Calculated properties

Q: What does r²SCAN+rVV10 give for orthorhombic BaEr2O5Zn (space group Pnma)?
A: The cell parameter a is 12.179 Å, the unit-cell parameter b is 5.644 Å and the length of lattice vector c is 6.967 Å.
Measurements on BaEr2O5Zn (Pnma) find a = 7.045, b = 12.298, c = 5.694 Å (orthorhombic green phase (BaY2CuO5 type), (Pbnm setting, x-ray powder Rietveld refinement, on the paper's own axes).

Task: estimate the r²SCAN result for orthorhombic BiISe (space group Pnma).
Answer: cell parameter a 8.956 Å and length of lattice vector c 11.050 Å
In experiments on BiISe (Pnma), a = 8.707, b = 4.22, c = 10.584 Å (on the paper's own axes).

Q: What does r²SCANh give for K2CuNbS4 (space group Fddd)?
A: The cell parameter a is 5.554 Å, the unit-cell parameter b is 13.196 Å and the length of lattice vector c is 23.191 Å.
Measurements on it find a = 5.585, b = 13.132, c = 23.126 Å (diffraction, on the paper's own axes).

Task: estimate the revPBE result for monoclinic AsSe2Tl (space group P21/c) (remark: it relaxed far from the starting structure).
Answer: cell parameter a 6.676 Å, unit-cell parameter b 32.795 Å, length of lattice vector c 13.490 Å and angle between the a and c axes 112.51 deg